First-principles data

monoclinic CoSnP2O8 in P2_1/m
functional: r2SCAN+U
energy of formation: -2.17 eV per atom

tetragonal ScMg3Cu4 intermetallic in P4/mmm
functional: DFT-r2SCAN
energy of formation: -0.11 eV per atom

Fe2CoPt5 in Pbam
functional: DFT-r2SCAN
energy of formation: -0.29 eV per atom

monoclinic BaGa7 intermetallic in C2/m
functional: DFT-r2SCAN
energy of formation: -0.21 eV per atom

orthorhombic Mn3FeRh4 intermetallic in Pmmm
functional: DFT-r2SCAN
energy of formation: -0.39 eV per atom

monoclinic DyCuTe2O6Cl in P2_1/c
functional: r2SCAN+U
energy of formation: -1.82 eV per atom

Tl2Au2UTe4 in C2/m
functional: r2SCAN+rVV10
energy of formation: -0.48 eV per atom

hexagonal YRh2Al3 intermetallic in P6/mmm
functional: DFT-r2SCAN
energy of formation: -0.93 eV per atom

cubic sodium polonide (Na2Po) in Fm-3m
functional: r2SCAN+rVV10
energy of formation: -0.94 eV per atom

tetragonal BaMg2IrZn intermetallic in P4/mmm
functional: DFT-r2SCAN
energy of formation: -0.29 eV per atom

tetragonal CuK5O2S in P4/mmm
functional: r2SCAN+rVV10
energy of formation: -1.23 eV per atom

monoclinic NiRh3Pt4 intermetallic in C2/m
functional: DFT-r2SCAN
energy of formation: -0.02 eV per atom

monoclinic sodium hydrazinidoborane (NaBN2H6) in P2_1/c
functional: DFT-r2SCAN
energy of formation: -0.26 eV per atom

tetragonal Mn7SiO12 in I4_1/acd
functional: r2SCAN+U
energy of formation: -2.23 eV per atom
measured: formation enthalpy -4261 kJ/mol (braunite, powder, 298.15 K, phase equilibrium with third-law analysis)

Ca3SmSb3 in Cc
functional: r2SCAN+rVV10
energy of formation: -1.30 eV per atom

KCu2AsS3 in P-1
functional: DFT-r2SCAN
energy of formation: -0.57 eV per atom